LiAlSiO4 (Pna21): calculated and measured properties

Volume
- calculated, DFT-HSE06: 11.65 Å³/atom
- lab: 11.54 Å³/atom (diffraction)